NiAl₅ intermetallic in P3̄m1, (112̄0)-oriented surface, 4.2 Å film | GGA-PBEsol | theoretical band gap: 0.0 eV
Bi₂Sb₂Te₃ in R3̄m, (112̄0)-oriented surface, 6.6 Å film | HISS | theoretical band gap: 0.0 eV
Ni₂Ge₃O₈ in C2/m, (110)-oriented surface, 9.8 Å film | HSE | theoretical band gap: 3.6 eV
PdNi in P3m1 | HISS | theoretical band gap: 0.0 eV
La₆In₂N (lanthanum indium nitride) in Fm3̄m, (111)-oriented surface, 11.6 Å film | HISS | theoretical band gap: 0.0 eV
Al₄In₃GaN₈ (aluminum indium gallium nitride) in Cm | HSE | theoretical band gap: 2.1 eV
ScNiC₂ (scandium nickel carbide), (100) slab, about 8 Å thick, with Cu for the outermost Ni | rMS-RPBEl | theoretical band gap: 0.0 eV
IrRhNi₂ intermetallic in I4̄m2, (100)-oriented surface, 3.6 Å film | HSE | theoretical band gap: 0.0 eV
ordered PbSe₀.₅Te₀.₅ in P4/nmm, (101)-oriented surface, 8.4 Å film | HSE | theoretical band gap: 1.0 eV [experiment: bulk PbSe0.5Te0.5 (alloy, Fm-3m): band gap = 0.3 eV (300 K, optical gap)]
OsGa₂ intermetallic in Fddd, (001)-oriented surface, 10.9 Å film | r²SCAN | theoretical band gap: 0.0 eV
SrInClBr₂ in P2₁/m | HSE12+SOC | theoretical band gap: 4.0 eV
Mg₂Ru₂Sn intermetallic, (100) slab, about 10 Å thick (on the ordered crystal's own axes), with Zn for the outermost Mg | HISS | theoretical band gap: 0.0 eV
Rb2PdF6 in Fm-3m | sX-LDA | theoretical band gap: 5.3 eV
W₅Cr intermetallic in C2/m, (100)-oriented surface, 9.3 Å film | GGA-PBEsol | theoretical band gap: 0.0 eV
Ga2AlP2Sb in Cm | GGA-PBEsol | theoretical band gap: 0.7 eV
TaNi₄P₂ (tantalum nickel phosphide) in P4₂/mnm | HSE | theoretical band gap: 0.0 eV
CuCd₂GaTe₂S₂ in C2 | DFT-LDA | theoretical band gap: 0.3 eV
Ir3Ga2Al in P4/mmm, (101) surface, 8.6 Å film | HSE | theoretical band gap: 0.0 eV
Rh₂CuAl₈ intermetallic in C2/m | HISS | theoretical band gap: 0.0 eV
LaCrAs₂ (lanthanum chromium arsenide), (112̄0) slab, about 8 Å thick (on the ordered crystal's own axes) | GGA-PBEsol | theoretical band gap: 0.0 eV
Ni₃AgAl₄ intermetallic in P4/mmm, (110)-oriented surface, 10.2 Å film | HSE | theoretical band gap: 0.0 eV
PtPd₄Bi intermetallic, (010) slab, about 8 Å thick (on the ordered crystal's own axes), with Zn for the outermost Pd | HSE12 | theoretical band gap: 0.0 eV
CuPdBiSe₃ (copper palladium bismuth selenide) in P2₁2₁2₁, (010)-oriented surface, 7.9 Å film | HSE12 | theoretical band gap: 1.2 eV
TaGe2 in P6222 | optB86b-vdW | theoretical band gap: 0.0 eV [experiment: band gap = 0 eV (C40, a metal, no gap)]